r2SCAN+rVV10, from the Fermi surface gives hexagonal Mo3RbO9 in P6/mmm, #191 an average Drude plasma frequency of 3.53 eV.
r2SCAN, from the Fermi surface gives LaCo3Ni2 in P6/mmm an average Drude plasma frequency of 4.29 eV.
r2SCAN, from the Fermi surface predicts that orthorhombic NiTaB2 in Pnma, #62 has an average Drude plasma frequency of 3.07 eV.
r2SCAN+rVV10, from the Fermi surface gives monoclinic Zr3LiSbTe3 in P21/m, #11 an average Drude plasma frequency of 1.31 eV.
r2SCAN, from the Fermi surface predicts that Li2LaTa2O7 in I4/mmm has an average Drude plasma frequency of 2.60 eV.
r2SCAN+rVV10, from the Fermi surface predicts that Ca4In2N in I41/amd has an average Drude plasma frequency of 2.55 eV.
PBEsol, from the Fermi surface gives PdTe2 in P-3m1 an average Drude plasma frequency of 5.67 eV. As measured, it has a plasma energy of 4.5 eV (in the basal plane, 10 K, infrared reflectivity).
PBE, from the Fermi surface gives antiperovskite Fe4N an average Drude plasma frequency of 3.75 eV.
r2SCAN, from the Fermi surface gives cubic Pd3NaO4 in Pm-3n, #223 an average Drude plasma frequency of 2.96 eV.
PBEsol, from the Fermi surface predicts that orthorhombic PdBa3N in Cmcm, #63 has an average Drude plasma frequency of 2.06 eV.
r2SCAN, from the Fermi surface gives cubic VFe2Si in Fm-3m, #225 an average Drude plasma frequency of 3.80 eV.
r2SCAN, from the Fermi surface predicts that orthorhombic Co2MoU in P2221, #17 has an average Drude plasma frequency of 1.72 eV.